Calculated properties

According to HSE06, Au<sub>3</sub>LaO<sub>3</sub> (R-3c, rhombohedral) has a calculated energy band gap of 2.8 eV.
According to r2SCAN+rVV10, MoCuRb<sub>2</sub>Cl<sub>6</sub> (P-6m2, hexagonal) has a density ρ of 3.69 g cm⁻³, an E<sub>compound</sub> − E<sub>competing</sub> phases of 48 meV/atom and a cohesive energy of the solid of 3.54 eV atom⁻¹.
According to r2SCAN, IrCsO<sub>4</sub> (C2/c, monoclinic) has a magnetic moment per atom of 0.0 Bohr magnetons per atom.
At the r2SCAN+rVV10 level, Cu<sub>2</sub>SrO<sub>3</sub> (Cmmm, orthorhombic) shows a magnetic moment per atom of 0.0 Bohr magnetons per atom.
According to r2SCAN, GaGe<sub>2</sub> (I4<sub>1</sub>/amd, tetragonal) has a calculated energy band gap of 0.0 eV.
According to the learned potential PET-MAD, at its own relaxed structure and not DFT's, AcCs<sub>2</sub>Te<sub>2</sub> (R-3m, rhombohedral) has a relaxed volume (MLIP only) of 56.01 A^3/atom, an energy of formation from structural optimisation using only a machine-learning force field of -1.403 eV atom⁻¹ and an energy above the hull after geometry optimization with a machine-learning force field alone of 56 meV/atom.
According to r2SCAN, CuLi<sub>5</sub>S<sub>3</sub> (I-4m2, tetragonal) has a ΔH<sub>f</sub> of -1.3 eV atom⁻¹.
Measurements on LuBO3 (R-3c) find a volume of 11.31 Å³/atom (diffraction). At the PBE level, LuBO<sub>3</sub> (P2<sub>1</sub>2<sub>1</sub>2<sub>1</sub>, orthorhombic) shows an average volume per atom of 10 A^3/atom.
At the r2SCAN level, Cd<sub>2</sub>AgPd (P4/mmm, tetragonal) shows a bulk modulus of 103 GPa.
At the r2SCAN+rVV10 level, WSeICl<sub>2</sub> (Immm, orthorhombic) shows a magnetic moment per atom of 0.0 Bohr magnetons per atom.
According to r2SCAN, Mg<sub>3</sub>Sb<sub>2</sub> (P-3m1, trigonal) has a magnetic moment per atom of 0.0 Bohr magnetons per atom.
At the PBE level, Ag<sub>3</sub>PO<sub>4</sub> (P-43n, cubic) shows a magnetic moment per atom of 0.0 Bohr magnetons per atom.
At the r2SCAN level, Al<sub>6</sub>Ca<sub>2</sub>Sr<sub>3</sub> (P-6m2, hexagonal) shows a density ρ of 2.78 g cm⁻³, an E<sub>compound</sub> − E<sub>competing</sub> phases of 23 meV/atom, a cohesive energy of the solid of 3.10 eV atom⁻¹ and an electronic DOS g(E<sub>F</sub>) of 0.52 per eV per atom.
At the r2SCAN+U, with Eu²⁺ and U = 5 eV level, Eu<sub>2</sub>BrClF<sub>2</sub> (P2<sub>1</sub>/m, monoclinic) shows a bottom of the unoccupied 4f states (r2SCAN+U) of 12.7 eV and a highest filled 4f level in r2SCAN+U of 2.1 eV.
At the r2SCAN level, ZnPtC<sub>2</sub>N<sub>2</sub> (C2/c, monoclinic) shows an average volume per atom of 18 A^3/atom.
At the r2SCAN level, ZrReSi (P-62m) shows a shear modulus of elasticity of 138.7 GPa and an elastic modulus (E) of 344 GPa.
At the r2SCAN+U level, CrFeCl<sub>4</sub> (P-1, triclinic) shows a ΔH<sub>f</sub> of -1.3 eV atom⁻¹.
At the r2SCAN+U level, Li3Fe3TiO8 (R-3m) shows an average volume per atom of 10 A^3/atom.
According to HSE06, Cu2ZnAl2Se5 (C222) has a calculated direct gap E<sub>g</sub>^dir of 1.98 eV.
At the r2SCAN+rVV10 level, Au<sub>5</sub>Cs<sub>7</sub>O<sub>2</sub> (Immm, orthorhombic) shows a ΔH<sub>f</sub> of -0.7 eV atom⁻¹.
At the r2SCAN+U level, Mn5O4F2 (C2) shows a calculated direct gap E<sub>g</sub>^dir of 1.63 eV.
According to PBE, Ta4Co3B2 (Cmmm) has a maximum atomic magnetic moment μ<sub>max</sub> of 0.67 Bohr magnetons, a μ_0M_s of 0.00 T, an absolute value of the spin polarization at E<sub>F</sub> of 0.0 % and an energy of the lowest non-ferromagnetic order relative to the ferromagnetic state of -5 meV per magnetic atom.
According to r2SCAN, PdRhZr<sub>2</sub> (P4/mmm, tetragonal) has a density ρ of 8.99 g cm⁻³, an E<sub>compound</sub> − E<sub>competing</sub> phases of 90 meV/atom, a cohesive energy of the solid of 5.92 eV atom⁻¹ and an electronic DOS g(E<sub>F</sub>) of 0.90 per eV per atom.
At the r2SCAN level, GdKO<sub>2</sub> (R-3m, rhombohedral) shows a shear modulus of elasticity of 50 GPa and an elastic modulus (E) of 126 GPa.
Experiment gives MnO (Fm-3m) a formation enthalpy of -385 kJ/mol (cubic, 298 K). At the PBE0 level, rocksalt MnO shows a ΔH<sub>f</sub> of -1.9 eV atom⁻¹.
Measurements on Cs2MoO4 (Pnma) find a formation enthalpy of -1515 kJ/mol (powder, 298.15 K, solution calorimetry in CsOH solution). According to r2SCANh, α-Cs2MoO4 (Pnma) has a ΔH<sub>f</sub> of -2.3 eV atom⁻¹.
According to PBE, elpasolite YNaK<sub>2</sub>F<sub>6</sub> has an average volume per atom of 18 A^3/atom.
At the r2SCAN level, CoNiKTe<sub>2</sub> (I-4m2, tetragonal) shows a magnetic moment per atom of 0.0 Bohr magnetons per atom.
Experimentally, Al2HgSe4 (I-4) has a volume of 24.99 Å³/atom (diffraction). At the r2SCAN level, defect chalcopyrite Al<sub>2</sub>HgSe<sub>4</sub> shows an average volume per atom of 26 A^3/atom.
According to r2SCAN, Bi<sub>2</sub>HfRb<sub>2</sub> (Ibam, orthorhombic) has a density ρ of 5.65 g cm⁻³, an E<sub>compound</sub> − E<sub>competing</sub> phases of -45 meV/atom and a cohesive energy of the solid of 2.94 eV atom⁻¹.
At the r2SCAN level, CuLu<sub>2</sub>PS<sub>2</sub> (C2/m, monoclinic) shows a bulk modulus of 76 GPa.
According to r2SCAN, TcReCa<sub>2</sub>O<sub>6</sub> (P2<sub>1</sub>/c, monoclinic) (transition: Curie) has a magnetic energy difference E<sub>disordered</sub> − E<sub>ordered</sub> of 142 meV per spin, a proportion of spin magnitude preserved under magnetic disorder of 106 % and a pressure change on spin disordering of 1.4 GPa.